| formula | space group | case | theory | remark | result | experimental value |
|---|---|---|---|---|---|---|
| AlIn2ScN4 | C2/m, monoclinic | - | LDA | - | CBM effective mass 0.19 m0 | - |
| NbLuP2I2 | Pm, monoclinic | - | GW (G₀W₀@PBE) | doubtful | theoretical VBM–CBM gap 1.64 eV | - |
| zinc blende ZnTe | - | +0.8% uniaxial strain parallel to [001] | GGA-PBE | - | mean atomic volume 29.6 Å³/atom | unstrained ZnTe (F-43m): volume = 28.08 Å³/atom (diffraction) |
| TiAlSnLaO6 | F-43m, cubic | - | MACE-MPA-0 (machine-learned potential) | - | mean atomic volume 11.7 Å³/atom | - |
| NaLiMn2O4 | P2 | -2% uniaxial strain along [001] | GGA-PBEsol | doubtful: the k-points may have missed a band edge, or a crossing of bands | CBM effective mass 1.74 m0 | - |
| SnAg2Au3 | C2/m, monoclinic | (001) biaxial strain, ε = -0.5% | r²SCAN | - | electronic density of states near the Fermi level (within about 0.2 eV) 0.227 states/eV per atom; energy difference ΔE with respect to the unstrained lattice 0.507 meV/atom; average in-plane stress (tensile positive) -0.980 GPa | - |
| OsGe | P213, cubic | lattice parameters set to OsSi values | LDA | - | lowest ω_opt(Γ) (< 0 if imaginary) 102.6 cm-1 | - |
| In3PdNi2 | Cmmm, orthorhombic | - | r²SCAN | - | mean atomic volume 18.2 Å³/atom | - |
| HfTi3O8 | Cm | +1.2% biaxial strain in the (001) plane | GGA-PBE | - | reciprocal of the direction-averaged inverse hole effective mass 1.384 m0 | - |
| SnSi5 | P-3m1, trigonal | - | PET-OMAD-S (machine-learned potential) | - | lowest ω_opt(Γ) (< 0 if imaginary) 38.26 cm-1 | - |
| MnP-type PtGe | Pnma | -0.5% biaxial strain in the (001) plane | GGA-PBEsol | - | mean atomic volume 16.1 Å³/atom | unstrained PtGe (Pnma): volume = 16.08 Å³/atom (diffraction) |
| PdAu2In3 | Cmmm | -2% biaxial strain in the (100) plane | GGA-PBEsol | - | average in-plane stress (tensile positive) -2.479 GPa | - |